Simulation summary

GGA-PBEsol predicts that Ga3AlBAs5 in Imm2 (remark: without LO-TO splitting) has a highest phonon wavenumber at q = 0 (without LO–TO splitting) of 564 cm⁻¹.
MEAM (force field) gives the (110) surface of MnFe2Co in Pmm2 (5.7 Å film) a surface energy per unit area of 2.11 J/m^2.
HSE06 hybrid DFT gives the ordered Mg$_{0.5}$Cd$_{0.5}$S$_{0.5}$Se$_{0.5}$(11$\bar{2}$0) surface in P3m1, No. 156 (10.4 Å film) an E$_{vac}$ − E$_{CBM}$ of 3.60 eV.
N12 predicts that Ga substituting for Al in Ni2CuAl in I4/mmm (1 in 8) has a density of states N(E) averaged over approximately E$_F$ ± 0.4 eV of 0.370 states/eV per atom.
r2SCAN meta-GGA gives a Ni-on-Pt substitution in Cu$_2$PtRh in P4/mmm, No. 123 (1 in 8) an a-axis length of 3.836 Å, a c of 3.537 Å, an average distance from the dopant site to its 12 nearest neighbors of 2.598 Å and a ΔV$_{atom}$/V$_{atom}$ of -0.891 %.
AM05 predicts that the silver(II) fluoride(010) surface in Pbcn, No. 60 (10.6 Å film) has an E$_{vac}$ − E$_F$ of 7.08 eV.
vdW-DF-cx gives SrCaSe2S2 in Pnc2 a CBM effective mass of 0.43 m_0.
HSE06+D3(BJ) gives ordered Zr$_{0.5}$Ti$_{0.5}$SeTe in Pm, No. 6 a density of states N(E) averaged over approximately E$_F$ ± 0.4 eV of 0.202 states/eV per atom.
HSE06 hybrid DFT predicts that AuBi$_2$In$_8$ in C2/m, No. 12 has a density of states N(E) averaged over approximately E$_F$ ± 0.4 eV of 0.347 states/eV per atom.
GGA-PBEsol predicts that a Cd-on-Zn substitution (6-fold site) in NiYZn$_4$ in P$\bar{6}$m2, No. 187 (1 in 24) has a substitutional energy of 0.53 eV.
HSE06 hybrid DFT gives magnesium ditelluride in Pnnm, No. 58 a calculated largest gap near E$_F$ of 1.482 eV and a calculated occupied-unoccupied gap of 1.482 eV.
r2SCAN meta-GGA gives Co$_6$CuPd in Pmm2, No. 25 a magnetization M of 1.40 Bohr magnetons per atom.
HSE06 hybrid DFT gives Ta2V3W in R-3m a calculated E$_g$ of 0.00 eV.
r2SCAN meta-GGA predicts that Br$_2$K$_2$ORb$_2$ in I4/mmm, No. 139 has an a-axis length of 5.182 Å and a c of 17.29 Å.
r2SCAN meta-GGA predicts that the Al$_3$Ti$_2$Zn(10$\bar{1}$0) surface in P6$_3$/mmc, No. 194 (13.3 Å film) has a density of states N(E) averaged over approximately E$_F$ ± 0.2 eV of 0.750 states/eV per atom.
rVV10 gives ordered PtS$_{0.5}$Se$_{1.5}$ in Pm, No. 6 a density of states N(E) averaged over approximately E$_F$ ± 0.4 eV of 0.270 states/eV per atom.
HSE06 hybrid DFT gives a Ga-on-Sn substitution (site 1 of 2) in HfPt$_2$S$_{10}$Sn$_2$ in P3m1, No. 156 (1 in 6) a calculated largest gap near E$_F$ of 0.821 eV and a calculated occupied-unoccupied gap of 0.000 eV.
HSE06 hybrid DFT gives As$_2$CsO$_8$Ta in C2/m, No. 12 a calculated E$_g$ of 5.06 eV.
HISS gives Sc substituting for In (site 1 of 2) in ε-InSe in P-6m2 (1 in 16) a calculated largest gap near E$_F$ of 1.462 eV and a calculated occupied-unoccupied gap of 1.462 eV. As measured, undoped InSe (P-6m2) has a band gap of 1.31 eV (4 K, near-band-edge photoluminescence peak).
PET-OMat-S (machine-learned potential) gives BrCl$_3$CsH$_2$Rb in C2, No. 5 a formation energy of -1.37 eV/atom.
HSE06 hybrid DFT predicts that a Li-on-Cu substitution in CuSc$_3$ in Pnma, No. 62 (1 in 8) has a substitutional energy of 1.23 eV.
r2SCAN meta-GGA gives the Co$_5$Si(101) surface in P4/mmm, No. 123 (7.4 Å film) an E$_{vac}$ − E$_F$ of 4.43 eV.
SCAN+rVV10 predicts that AgAlGaPd$_6$ in Fmm2, No. 42 has a formation energy of -0.50 eV/atom.
MACE-MPA-0 (machine-learned potential) predicts that the AuMgPtSc(110) surface in F$\bar{4}$3m, No. 216 (6.9 Å film) has a surface energy per unit area of 0.97 J/m^2.
GGA-PBEsol gives the GeSi$_5$(010) surface in P2$_1$/m, No. 11 (3.9 Å film, hydrogen-capped) a calculated smallest direct gap of 2.049 eV.
HSE12 predicts that Sc$_5$Si$_2$Te$_2$ in Cmce, No. 64 has a calculated E$_g$ of 0.00 eV.
DFT-LDA predicts that Au substituting for Ni (site 1 of 2) in RuPtNi2Al4 in P4/mmm (1 in 8) has a density of states N(E) averaged over approximately E$_F$ ± 0.4 eV of 0.393 states/eV per atom.
BEEF-vdW gives the (001) surface of Fe3Co2 in I4/mmm (21.1 Å film) a density of states N(E) averaged over approximately E$_F$ ± 0.2 eV of 0.824 states/eV per atom, a spin polarization near the Fermi level of -65.29 % and a maximum local spin moment of 2.916 μ_B.
DSH predicts that alpha-PbO2-type tin dioxide has a calculated largest gap near E$_F$ of 4.434 eV and a calculated occupied-unoccupied gap of 4.434 eV. In experiments on SnO2 (Pbcn), the band gap is 3.74 eV (film, optical transmission).
r²SCAN+D4 gives a neutral Ga antisite on the Te site in GaInSe$_3$TeZn in P1, No. 1 (35-atom cell) a cell spin magnetic moment of 1 μ_B and a maximum local spin moment of 0.155 μ_B.
HSE06 hybrid DFT gives the alumina(001) surface in P2$_1$/c, No. 14 (10.1 Å film) a surface energy per unit area of 1.32 J/m^2. As measured, Al2O3 (phase not stated) has a mean surface energy of 0.905 J/m² (polycrystal).
r2SCAN meta-GGA gives the AlZr$_4$(110) surface in I4/m, No. 87 (9.9 Å film) an E$_{vac}$ − E$_F$ of 3.34 eV.